formula, symmetry, method, mean atomic volume [A^3/atom], lab value
Nb6CP2, P21/c, r²SCAN, 15, -
ZrAg2Zn9, R-3m, r²SCAN, 15, -
C16H8Br4I3S12, P-1, r2SCAN+rVV10, 18, "volume 18.14 Å³/atom (293 K, diffraction)"
Ti4MoIr3, I4/mmm, r²SCAN, 15, -
NaYCl4, P2/c, r2SCAN+rVV10, 27, -
Cs2ZrW3O12, C2, r²SCAN, 16, -
Ca4Pt, Pm-3m, r²SCAN, 36, -
RbTlPbBr6, P312, r2SCAN+rVV10, 38, -
ScNiZn2, F-43m, r²SCAN, 14, -
Y6CuAu5, Cmmm, r²SCAN, 23, -
CaLa9Sn2, P4/mmm, r²SCAN, 34, -
CaYbFeN2, C2/m, r²SCAN, 15, -